Task: estimate the HSE06+D3(BJ) result for an isolated sheet of LiCuBr2.
Answer: theoretical bandgap 4.06 eV

Q: What does rigid-ion Morse (force field) give for Zn2SnSiO6 (R3) (remark: without LO-TO splitting)?
A: The highest optical phonon frequency at Γ is 835 cm^-1.

Q: What does HSE06+D3(BJ) give for 2H delafossite CuGaO2 ((0001)-plane biaxial strain: +0.8%)?
A: The theoretical smallest direct gap is 3.474 eV.
In experiments on unstrained CuGaO2 (Pna21), the band gap is 1.47 eV (powder, diffuse reflectance absorption edge).

Q: What does MACE-MPA-0 (machine-learned potential) give for Mn5Si3 (P6_3/mcm) (ε_[11-20] = -1%, uniaxial)?
A: The energy difference ΔE with respect to the unstrained lattice is 0.936 meV atom⁻¹ and the stress along the uniaxial loading direction (positive for tension) is -2.613 GPa.

Task: estimate the SCAN result for YInN2 (R-3m) (remark: doubtful: it includes the strain energy of another functional's geometry).
Answer: ΔHf -0.95 eV atom⁻¹

Q: What does PBE+U give for EuPd2Sn2 (P4/nmm)?
A: The net magnetic moment μ is 1.43 μB/atom.

Task: estimate the DFT (r2SCAN) result for HfZr2TiN4 (P2/m) (+3.6% biaxial strain in the (001) plane).
Answer: theoretical bandgap 0.00 eV

Task: estimate the EAM (force field) result for WTaAg2 (Imm2) (pressurized to 6 GPa).
Answer: cell volume per atom 16.8 Å³/atom

Q: What does DFT (r2SCAN) give for a sheet of BiGe2SbS5 (+0.75% biaxial strain in its plane)?
A: The theoretical bandgap is 0.75 eV.

Task: estimate the DFT (LDA) result for RbOH (P2_1/m) ((010)-plane biaxial strain: +0.75%).
Answer: cell volume per atom 15.1 Å³/atom

Q: What does DFT (LDA) give for ZnSnS2 (P4mm) (same cell size and shape as CdSnS2)?
A: The D(E) averaged from about 0.2 eV below to about 0.2 eV above EF is 0.264 states/eV per atom and the ⟨vF⟩ is 4.535 10⁵ m/s.

Q: What does MACE-MPA-0 (machine-learned potential) give for FeMn2Ni (P4/mmm) (remark: without LO-TO splitting)?
A: The highest optical phonon frequency at Γ is 245 cm^-1.

Task: estimate the PET-MAD-S 1.6 (machine-learned potential) result for GaAl2As3 (I-4m2) (+2% uniaxial strain along [001], other dimensions held).
Answer: energy difference ΔE with respect to the unstrained lattice 2.949 meV atom⁻¹ and stress along the uniaxial loading direction (positive for tension) 2.045 GPa

Q: What does DFT-PBEsol give for MoCoAl2 (P4/mmm)?
A: The softest optical mode frequency at q = 0 (negative if unstable) is 138.8 cm^-1.

Q: What does DFT (r2SCAN) give for Cd2HgTe3 (I-4m2) ((001)-plane biaxial strain: -0.8%)?
A: The energy difference ΔE with respect to the unstrained lattice is 0.634 meV atom⁻¹ and the avg. in-plane stress (+ = tension) is -0.320 GPa.

Task: estimate the DFT-PBEsol result for C3Si2 (R3m) ((0001)-plane biaxial strain: +1.5%).
Answer: theoretical bandgap 0.44 eV

Task: estimate the DFT (r2SCAN) result for In3AlGa2As6 (P31m).
Answer: cell volume per atom 25.6 Å³/atom

Task: estimate the PET-OMat-S (machine-learned potential) result for ThPd4Al8 (I4/mmm).
Answer: VRH shear modulus G 64.60 GPa, VRH-averaged elastic modulus E 164.6 GPa, elastic stiffness coefficient c11 226.0 GPa, elastic stiffness coefficient c12 76.42 GPa, elastic stiffness coefficient c13 69.17 GPa and elastic stiffness coefficient c33 212.0 GPa

Task: estimate the PBE+D3(BJ) result for ZrTiN2I2 (Pmm2) (ε_[100] = -0.8%, uniaxial).
Answer: cell volume per atom 22.0 Å³/atom

Q: What does PET-MAD-S 1.6 (machine-learned potential) give for W3Ag2 (Fmmm) ((100)-plane biaxial strain: -1.2%)?
A: The cell volume per atom is 16.2 Å³/atom.

Task: estimate the SevenNet-l3i5 (machine-learned potential) result for Sc3Ga2AlN6 (Cm) (+1.6% biaxial strain in the (100) plane, other dimensions held).
Answer: energy difference ΔE with respect to the unstrained lattice 7.531 meV atom⁻¹ and avg. in-plane stress (+ = tension) 5.824 GPa

Task: estimate the MACE-MPA-0 (machine-learned potential) result for BiScO3 (P4mm) (at 16 GPa).
Answer: softest optical mode frequency at q = 0 (negative if unstable) -112.9 cm^-1

Q: What does DFT-PBEsol give for LiNiO6Cl (P312)?
A: The theoretical smallest direct gap is 1.248 eV.

Q: What does DFT-PBE give for Ba2CuTe3 (P-6)?
A: The ΔHf is -0.82 eV atom⁻¹.